| Formula | Symmetry | System | Functional | Remark | Mean atomic volume [Å³/atom] | expt. |
|---|---|---|---|---|---|---|
| NbAg3 | P4/nmm | - | r2SCAN | - | 17.4 | - |
| Ba2MgS2Br2 | I4/mmm | (001)-plane biaxial strain: +3.6% | PBEsol | - | 29.9 | - |
| InSbS2 | C2/m | - | PBEsol | - | 25.9 | - |
| In2BiS | R-3m | - | rMS-RPBEl | - | 26.8 | - |
| MnPt2Al | Cmmm | - | LDA | not the ground state | 13.8 | - |
| TaBi2PO10 | Fmmm | at 8 GPa | LDA | - | 11.9 | - |
| RbSbTe2 | R3m | - | HSE06 | - | 37.4 | - |
| Cu2CdSnS3Se | Cc | - | PBEsol | - | 21.6 | - |
| Fe4ZnGaN2 | P-6m2 | - | PBEsol | doubtful: it relaxed to a cell whose proportions differ from the given one's by over 8% | 10.3 | - |
| Pd8Te | I4/mmm | - | GFN1-xTB (tight binding) | - | 15.7 | - |
| SnPb4Se5 | R-3m | - | PBEsol | - | 28.0 | - |
| ordered PbZn2S0.5Se2.5 | P3m1 | - | PBEsol | - | 25.7 | - |
| LaLuCu2O5 | Cm | +1.2% uniaxial strain along [010] | MACE-MPA-0 (machine-learned potential) | - | 13.1 | - |
| Ge4Se3Te | Pm | -0.8% uniaxial strain along [010] | r2SCAN+rVV10 | - | 24.9 | - |
| Y3Cu2Pd2Ga4 | Cm | +4.5% biaxial strain in the (001) plane | PBEsol | - | 18.6 | - |
| Cd7STe6 | R3m | (0001)-plane biaxial strain: +1% | HSE06 | - | 34.2 | - |
| MgCu5S5Se | P3m1 | - | MS-PBEl | - | 18.8 | - |
| CaCoNiGe2 | I-4m2 | - | PBEsol | - | 15.9 | - |
| PtCu3Al4 | Im-3m | - | r2SCAN | - | 13.3 | - |
| SrFeCr2O8 | P-3m1 | -2% uniaxial strain along [11-20] | PET-OMat-S (machine-learned potential) | - | 15.1 | - |
| L12 Ag3In | - | ε_[110] = +1.2%, uniaxial | SevenNet-l3i5 (machine-learned potential) | - | 19.1 | unstrained Ag3In (Pm-3m): volume = 17.79 Å³/atom (diffraction) |
| USb | Fm-3m | - | r2SCAN-L | - | 32.1 | volume = 29.66 Å³/atom (diffraction) |
| Ag4In3Sb | Cmmm | - | PBEsol | - | 22.1 | - |
| BaBiBS4 | C2/m | - | PBEsol | - | 23.6 | volume = 24.76 Å³/atom (293 K, diffraction) |
| Sr2Cu2ZrSe5 | C2/m | +1.5% uniaxial strain along [010] | PBEsol | - | 22.7 | - |
| ordered Si0.5Ge0.5S2 | P2221 | - | r2SCAN | - | 23.2 | - |
| YCu2Sn2 | P4/nmm | (001)-plane biaxial strain: +2% | PBEsol | - | 20.1 | - |
| IrYF6 | R-3 | - | mBEEF | - | 15.4 | - |
| Nb3SeS | Cmcm | - | rev-vdW-DF2 | - | 18.7 | - |
| ordered Ti0.8Zr0.2Se2 | P-3m1 | - | r2SCAN+D3(BJ) | - | 22.5 | - |
| MoGe2 | Pnma | - | r2SCAN | - | 15.7 | volume = 15.65 Å³/atom (diffraction) |
| famatinite-type In0.75Ga0.25As | - | ε_[001] = -3%, uniaxial | BEEF-vdW | - | 28.3 | - |